First-principles data

Calculations on Mo3Au2 (I4/mmm) with HISS+SOC yield a density of states within about 0.2 eV of the Fermi level of 0.376 states/eV per atom.
With rev-vdW-DF2, we obtain for monoclinic Hf2Ti2SnS10 (C2/m, No. 12) (at 2 GPa) a volume of 20 Å³ per atom.
With rev-vdW-DF2, we obtain for monoclinic SrMnCl4 (P2/m, No. 10) (spins parallel) a volume of 27 Å³ per atom.
Calculations on tetragonal Ta3Ag2 (I4/mmm, No. 139) with LDA+SOC yield a density of states within about 0.2 eV of the Fermi level of 0.663 states/eV per atom.
With DFT-HSE06, we obtain for Sc3Ru2Zn4 (C2/m) a density of states within about 0.2 eV of the Fermi level of 0.310 states/eV per atom.
With GFN1-xTB (tight binding), we obtain for trigonal TiPtSe4 (P-3m1, No. 164) (remark: doubtful: it relaxed to a cell whose proportions differ from the given one's by over 8%) a volume of 19 Å³ per atom.
Calculations on rhombohedral ZnCN2 (R-3m, No. 166) (+1% uniaxial strain along [1-100]) with rev-vdW-DF2 yield a volume of 11 Å³ per atom. When unstrained ZnCN2 (I-42d) is measured, the volume is 13.16 Å³/atom (293 K, diffraction).
With DFT-r2SCAN, we obtain for tetragonal Ti4Ru2NiAl9 (P4mm, No. 99) (+3% uniaxial strain along [001], other dimensions held) a mean distance to the nearest neighbour of 2.713 Å, a shortest distance from Ni to its first shell of neighbours of 2.665 Å and a longest distance from Ni to its first shell of neighbours of 2.760 Å.